First-principles data

HSE06 predicts that Zr2AlSi2 [Immm] has an energy of formation of -0.8 eV/atom.
LAK gives Ta2TiSiC4 [P3m1] (remark: doubtful: it includes the strain energy of another functional's geometry) an energy of formation of -0.1 eV/atom.
PBEsol predicts that SnHg4Se2Te3 [R3m] has an energy of formation of -0.1 eV/atom.
PET-MAD-S 1.6+D3(BJ) (machine-learned potential) predicts that Po3TeCl4 [Cm] has an energy of formation of -0.5 eV/atom.
r2SCAN gives PbSn [R-3m] (remark: without LO-TO splitting) a top optical phonon of 163 cm-1.
r2SCAN predicts that Mo2Rh3Ag3 [Amm2] has a phonon-limited resistivity at 300 K of 81 μΩ cm.
N12-SX gives ordered SrPb2Sb1.5As0.5 [Cm] a calculated smallest direct gap of 0.370 eV.
r2SCAN predicts that T′-La2CuO4 [I4/mmm] (-1% biaxial strain in the (001) plane) has a volume of 14 Å³/atom. Experimentally, unstrained La2CuO4 (Cmce) has a volume of 13.58 Å³/atom (diffraction).
SevenNet-0 (machine-learned potential) predicts that Mo3W2Ru [P4/mmm] has an elastic constant C44 of 26.21 GPa, a Poisson's ratio (Hill average) of 0.454, a longitudinal speed of sound in a polycrystal of 4.855 km/s, a transverse speed of sound in a polycrystal of 1.409 km/s and an elastic Debye temperature of 190.8 K.
MS-PBEl gives La2ScInO6 [R-3] (remark: doubtful: it includes the strain energy of another functional's geometry) an energy of formation of -3.0 eV/atom.
WC gives CoNi2Ga [P4/mmm] (-3% uniaxial strain along [001]) a net moment of 0.5 μB/atom.
HSE06+BSE gives ScTaO4 [C2/m] a binding energy of the lowest direct exciton of 0.672 eV, an energy of the lowest bright exciton of 5.156 eV and a refractive index at 589 nm with excitons of 2.102.